Calculated properties

## SiSeS in Ima2, orthorhombic
r2SCAN+rVV10 results
formation energy: -0.6 eV/atom

## K2B4O5(OH)4·H2O in P-1
r²SCAN results
formation energy: -2.0 eV/atom

## Fe13Ge2 in C2/m, monoclinic, elements: metals
r²SCAN results
ΔE for the lowest-energy site swap of two unlike atoms: 0.18 eV

## Hf5CeSr24O36(2-1-11) surface in P-3, trigonal
r²SCAN results
surface energy: 1.0 J m-2

## Bi3AsS3 in P2_1/m, monoclinic
r²SCAN results
crystal density: 6.75 g/cc
E_hull (compound itself excluded from the hull): 56 meV per atom
energy of cohesion: 2.90 eV/atom

## HfGeTe4 in Cmc2_1, orthorhombic
HSE06 results
calculated E_g: 0.8 eV
expt.: optical gap = 0.6 eV (assuming an indirect gap, at room temperature, from a Tauc plot of absorption)

## Mn3Hf2Ge(11-20) surface in P6_3/mmc, hexagonal
RPBE results
energy of oxygen adsorption with the revised Perdew–Burke–Ernzerhof (RPBE) functional: -2.55 eV
energy of nitrogen adsorption with the revised Perdew–Burke–Ernzerhof (RPBE) functional: -2.20 eV
RPBE adsorption energy difference E_ads(N) − E_ads(O): 0.352 eV

## CdNa2Ge2Se6 in Cc, monoclinic, Zn interstitial (Zn_i)
r2SCAN+rVV10 results
voltage for inserting one zinc atom: -0.04 V
V(host + one Zn atom) − V(host): 11.5 Å^3
ΔM_tot of the cell on adding one Zn atom: 0.00 Bohr magnetons